{"formula": "ZrCdAg2Se2Te2", "sg": "Fmm2", "xc": "DFT-PBEsol", "volume [Å³ per atom]": 30}
{"formula": "Ag2MgGeSSe3", "sg": "Cm", "xc": "BLYP", "volume [Å³ per atom]": 27}
{"formula": "MoVC", "sg": "P21/m", "xc": "DFT-PBEsol", "volume [Å³ per atom]": 11}
{"formula": "CdBeGe2As4", "sg": "I-4", "xc": "DFT-PBEsol", "volume [Å³ per atom]": 22}
{"formula": "TiHfCN", "sg": "I41md", "xc": "DFT-PBEsol", "volume [Å³ per atom]": 11}
{"formula": "SrPb3O4", "sg": "Cmmm", "xc": "hybrid DFT (HSE06)", "volume [Å³ per atom]": 18}
{"formula": "AlAgSc", "sg": "Amm2", "xc": "hybrid DFT (HSE06)", "volume [Å³ per atom]": 19}
{"formula": "Na3H2F", "sg": "P-3m1", "xc": "r2SCAN+D3(BJ)+SOC", "volume [Å³ per atom]": 13}
{"formula": "Ru3InSiGe", "sg": "I4/mmm", "xc": "DFT-PBEsol", "volume [Å³ per atom]": 14}
{"formula": "ZnRu4La2Ge3", "sg": "P-4m2", "xc": "HSEsol", "volume [Å³ per atom]": 18}
{"formula": "RbKLiBi", "sg": "P21/m", "xc": "MS0", "volume [Å³ per atom]": 39}
{"formula": "CuHfSc2", "sg": "P4/mmm", "xc": "vdW-DF3-opt2", "volume [Å³ per atom]": 19}
{"formula": "SiC", "sg": "P3m1", "case": "-1.5% isotropic strain within the (11-20) plane", "xc": "r2SCAN+D3(BJ)-ATM", "volume [Å³ per atom]": 10, "measured": "unstrained SiC (R3m): volume = 10.35 Å³/atom (diffraction)"}
{"formula": "Au4MnHf", "sg": "C2/m", "xc": "SevenNet-l3i5 (machine-learned potential)", "volume [Å³ per atom]": 18}
{"formula": "BAl3P2As2", "sg": "Pmm2", "xc": "DFT (r2SCAN)", "volume [Å³ per atom]": 19}
{"formula": "Pt3HfB", "sg": "Pm-3m", "xc": "mBEEF", "volume [Å³ per atom]": 15}
{"formula": "La3In2Si", "sg": "P-3m1", "xc": "MACE-MPA-0 (machine-learned potential)", "volume [Å³ per atom]": 29}
{"formula": "Ca6S5Se", "sg": "C2/m", "case": "pressure: 4 GPa", "xc": "r2SCAN+D3(BJ)-ATM", "volume [Å³ per atom]": 22}
{"formula": "Ga4Sb3P", "sg": "P-43m", "case": "uniaxial strain ε = -3% along [111]", "xc": "LAK", "volume [Å³ per atom]": 27}
{"formula": "SnNi2Co2Y", "sg": "Cmmm", "xc": "PET-OMat-S (machine-learned potential)", "volume [Å³ per atom]": 15}
{"formula": "In2Se", "sg": "P-3m1", "xc": "DFT-PBEsol", "volume [Å³ per atom]": 26}
{"formula": "InAuZrCl6", "sg": "P3m1", "xc": "DFT-PBEsol", "volume [Å³ per atom]": 33}
{"formula": "YCuZn5", "sg": "P4/mmm", "xc": "DFT-PBEsol", "volume [Å³ per atom]": 17}
{"formula": "BiSb3Se6", "sg": "Pm", "xc": "PET-OMat-S+D3(BJ) (machine-learned potential)", "volume [Å³ per atom]": 27}